{"compound": "cubic Si₃C₅", "space_group": "No. 215", "method": "DFT (PBE)", "VRH Poisson's ratio": 0.151, "empirically estimated Vickers hardness [GPa]": 32.73, "longitudinal sound speed in the polycrystalline material [km s⁻¹]": 12.78, "S-wave velocity of the polycrystalline material [km s⁻¹]": 8.192, "Debye temperature ΘD from the average sound velocity [K]": 1275}
{"compound": "fluorite HfO₂", "method": "vdW-DF-cx+U", "VRH Poisson's ratio": 0.307, "longitudinal sound speed in the polycrystalline material [km s⁻¹]": 6.244, "S-wave velocity of the polycrystalline material [km s⁻¹]": 3.294, "Debye temperature ΘD from the average sound velocity [K]": 498.7, "experimental value": "HfO2 (P21/c): Debye temperature 484 K (polycrystal, from elastic constants, from sonic-resonance elastic moduli); HfO2 (phase not stated): Poisson's ratio 0.2"}
{"compound": "cubic Ba₃PbO", "space_group": "No. 221", "system": "lattice fixed to that of Sr₃PbO", "method": "PBE+D3(BJ)", "VRH Poisson's ratio": 0.277, "longitudinal sound speed in the polycrystalline material [km s⁻¹]": 4.228, "S-wave velocity of the polycrystalline material [km s⁻¹]": 2.348, "Debye temperature ΘD from the average sound velocity [K]": 256.9}
{"compound": "rock salt BaSe", "space_group": "No. 225", "method": "DFT-LDA", "VRH Poisson's ratio": 0.269, "longitudinal sound speed in the polycrystalline material [km s⁻¹]": 3.826, "S-wave velocity of the polycrystalline material [km s⁻¹]": 2.151, "Debye temperature ΘD from the average sound velocity [K]": 219.6}
{"compound": "cubic ScN", "space_group": "No. 225", "method": "DFT-LDA", "VRH Poisson's ratio": 0.192, "longitudinal sound speed in the polycrystalline material [km s⁻¹]": 10.16, "S-wave velocity of the polycrystalline material [km s⁻¹]": 6.269, "Debye temperature ΘD from the average sound velocity [K]": 931.1, "experimental value": "Debye temperature 721 K"}
{"compound": "B2 MgY", "system": "starting from the Pmma phase", "method": "MEAM (force field)", "VRH Poisson's ratio": 0.287, "longitudinal sound speed in the polycrystalline material [km s⁻¹]": 4.597, "S-wave velocity of the polycrystalline material [km s⁻¹]": 2.510, "Debye temperature ΘD from the average sound velocity [K]": 279.2}
{"compound": "cubic CdSc₂O₄", "space_group": "No. 227", "method": "DFT (PBEsol)", "VRH Poisson's ratio": 0.335, "longitudinal sound speed in the polycrystalline material [km s⁻¹]": 6.852, "S-wave velocity of the polycrystalline material [km s⁻¹]": 3.417, "Debye temperature ΘD from the average sound velocity [K]": 486.3}
{"compound": "cubic Y₃InP₄", "space_group": "No. 221", "method": "r2SCAN meta-GGA", "VRH Poisson's ratio": 0.244, "longitudinal sound speed in the polycrystalline material [km s⁻¹]": 5.858, "S-wave velocity of the polycrystalline material [km s⁻¹]": 3.409, "Debye temperature ΘD from the average sound velocity [K]": 397.5}
{"compound": "cubic ordered In₀.₇₅Ga₀.₂₅P", "space_group": "No. 215", "system": "lattice fixed to that of In₃GaAs₄", "method": "r2SCAN+rVV10", "VRH Poisson's ratio": 0.187, "longitudinal sound speed in the polycrystalline material [km s⁻¹]": 4.738, "S-wave velocity of the polycrystalline material [km s⁻¹]": 2.940, "Debye temperature ΘD from the average sound velocity [K]": 323.0}
{"compound": "Ba3CdF8", "space_group": "Pm-3m", "method": "DFT (PBE)", "VRH Poisson's ratio": 0.408, "longitudinal sound speed in the polycrystalline material [km s⁻¹]": 3.922, "S-wave velocity of the polycrystalline material [km s⁻¹]": 1.545, "Debye temperature ΘD from the average sound velocity [K]": 197.2}
{"compound": "cubic perovskite BaSnO₃", "method": "DFT-LDA", "VRH Poisson's ratio": 0.239, "longitudinal sound speed in the polycrystalline material [km s⁻¹]": 6.422, "S-wave velocity of the polycrystalline material [km s⁻¹]": 3.759, "Debye temperature ΘD from the average sound velocity [K]": 520.1, "experimental value": "Poisson's ratio 0.22 (ceramic, 298 K, 95% dense, derived from measured E and G), longitudinal speed of sound 6150 m/s (cubic, single crystal, 298 K, flux-grown), transverse speed of sound 3.82 km/s (polycrystal, 95% dense, 295 K, ultrasonic pulse-echo), Debye temperature 522 K (cubic, ceramic, from elastic constants, about 95% dense, ultrasonic pulse-echo)"}
{"compound": "AgI", "space_group": "Fm-3m", "method": "PBEsol+D3(BJ)", "VRH Poisson's ratio": 0.366, "longitudinal sound speed in the polycrystalline material [km s⁻¹]": 3.191, "S-wave velocity of the polycrystalline material [km s⁻¹]": 1.466, "Debye temperature ΘD from the average sound velocity [K]": 167.0, "experimental value": "AgI (phase not stated): longitudinal speed of sound 2.29 km/s (298 K), transverse speed of sound 0.88 km/s (298 K), Debye temperature 135 K (300 K); AgI (β, P63mc): Poisson's ratio 0.4"}
{"compound": "cubic BaLaTi₂O₆", "space_group": "No. 225", "method": "r2SCAN meta-GGA", "VRH Poisson's ratio": 0.264, "longitudinal sound speed in the polycrystalline material [km s⁻¹]": 7.319, "S-wave velocity of the polycrystalline material [km s⁻¹]": 4.143, "Debye temperature ΘD from the average sound velocity [K]": 591.9}
{"compound": "BaCaHf2O6", "space_group": "Fm-3m", "method": "DFT (PBEsol)", "VRH Poisson's ratio": 0.252, "longitudinal sound speed in the polycrystalline material [km s⁻¹]": 6.480, "S-wave velocity of the polycrystalline material [km s⁻¹]": 3.733, "Debye temperature ΘD from the average sound velocity [K]": 513.9}
{"compound": "vacancy-ordered double perovskite Cs2PbCl6", "space_group": "Fm-3m", "method": "DFT (PBE)", "VRH Poisson's ratio": 0.287, "longitudinal sound speed in the polycrystalline material [km s⁻¹]": 1.948, "S-wave velocity of the polycrystalline material [km s⁻¹]": 1.065, "Debye temperature ΘD from the average sound velocity [K]": 107.8}
{"compound": "fluorite-type SnO₂", "method": "DFT (PBE)", "VRH Poisson's ratio": 0.367, "experimental value": "SnO2 (P42/mnm): Poisson's ratio 0.29 (single crystal, Voigt-Reuss-Hill average of ultrasonic elastic constants)"}